compound & symmetry & system & method & remark & calculated bandgap energy [eV] & lab value \\
\hline
Ge2 Hf1 O8 Zr1 & I$\bar{4}$ & - & PBE & - & 3.8 & - \\
Nb1 O6 Pb2 Sc1 & Pmm2 & +0.8% axial strain in the [010] direction & HSE03 & doubtful: the step to a band edge, which was taken from another method's bands, may not hold here & 3.3 & unstrained Nb1 O6 Pb2 Sc1 (alloy, Pm-3m): band gap = 3.2 eV (optical absorption edge) \\
Mg1 O3 Sn1 & Pm$\bar{3}$m & - & PBE & - & 1.0 & Mg1 O3 Sn1 (phase not stated): optical gap = 3.38 eV (film, direct allowed, spray-deposited from 1:1 Mg:Sn solution, annealed at 500 C, Tauc plot) \\
Mo2 Nb1 Se8 W1 & Pmm2 & under biaxial strain of +1.5% in the (010) plane & rev-vdW-DF2 & - & 0.0 & - \\
Au10 Ba1 Sr1 & P6/mmm & uniaxial strain ∥ [0001]: +1.6%, transverse dimensions constant & PBEsol & - & 0.0 & - \\
alpha-quartz SiO2 & P3221 & -0.5% biaxial strain in the (0001) plane & HSE06@PBE & - & 7.6 & unstrained SiO2 (quartz, P3121): band gap = 9.0 eV (approximate) \\
Hf1 Se4 Zr1 & P2$_{1}$/m & - & r2SCAN & - & 1.2 & - \\
O6 Sn1 Sr2 Zr1 & I4/m & under biaxial strain of +2% in the (110) plane & HSE06 & - & 5.6 & - \\
SrNbO3 & Pnma & - & PBEsol & - & 0.0 & - \\
Mg1 O3 Ti1 & P4mm & - & GW (G0W0 from PBE) & - & 4.5 & Mg1 O3 Ti1 (geikielite, R-3): band gap = 3.7 eV \\
Nb1 S3 Se1 W1 & P3m1 & -2% axial strain in the [11$\bar{2}$0] direction & PBE+D3(BJ) & - & 0.0 & - \\
Ge1 O4 Si1 & P2$_{1}$ & under biaxial strain of +0.8% in the (001) plane & HSE06@PBE & - & 6.1 & - \\
Al1 As2 Br2 Nb1 & - & two-dimensional (2D) nanosheet, under an in-plane biaxial strain of +1.6% & LDA & - & 0.5 & - \\
cubic BaSnO$_{3}$ & - & P4mm starting geometry & TPSS & - & 1.0 & band gap = 3.1 eV (perovskite) \\
C1 Cr1 N1 Ta1 & R3m & - & PBEsol & - & 0.0 & - \\
gamma-TiCu & - & pressure: 1.5 GPa & PBEsol & - & 0.0 & - \\
TaMo7 & C2/m & - & r2SCAN & - & 0.0 & - \\
O1 Sn1 & Pmn2$_{1}$ & +3.6% shear, axes [001] and [100] & PBE+D3 & doubtful: it relaxed to a cell whose proportions differ from the given one's by over 8% & 1.4 & unstrained O1 Sn1 (P4/nmm): band gap = 0.7 eV \\
Mo1 O6 W1 & P4mm & - & HSE06@PBE & - & 1.8 & - \\
As4 Ga3 In1 & Cm & under biaxial strain of +1.6% in the (100) plane & rSCAN & - & 0.3 & In0.25Ga0.75As (alloy, F-43m): band gap = 1.18 eV (film, strained on GaAs, optical measurement) \\
Mo1 S7 Se1 W3 & P3m1 & - & LDA & - & 0.6 & - \\
As1 Nb1 O4 & Cmmm & - & GW (G0W0 from PBE) & - & 0.7 & - \\
B3 Fe2 Ni1 & Cmcm & under biaxial strain of -4.5% in the (001) plane & PBE & - & 0.0 & - \\
Li16 N8 Nb2 O1 & R$\bar{3}$ & under biaxial strain of -0.8% in the (0001) plane & AM05 & - & 3.4 & - \\
Cd4 Se1 Te3 & P$\bar{4}$m2 & - & HSE03 & - & 1.3 & - \\
MgCdZn2O4 & Amm2 & -0.75% uniaxial strain along [010] & HSE06@PBE & - & 2.2 & - \\
Al1 Ga1 N3 Y1 & P2$_{1}$ & +2.4% axial strain in the [010] direction & PBE & - & 2.7 & - \\
Sn & P4/nmm & +1% axial strain in the [001] direction & WC & - & 0.0 & unstrained Sn (Fd-3m): band gap = 0 eV (at an unstated temperature) \\
Al1 Bi2 Fe1 O6 & Pmm2 & under biaxial strain of -1% in the (001) plane & LDA & not the ground state & 0.7 & - \\
Co4 Ir2 Ta1 W1 & Amm2 & - & PBEsol & - & 0.0 & - \\
Cd1 Se1 Te5 Zn5 & P3m1 & - & HSE06@PBE & - & 1.2 & - \\
Ge1 In2 O7 Si1 & Cm & under biaxial strain of +0.8% in the (001) plane & HSE06@PBE & - & 4.2 & - \\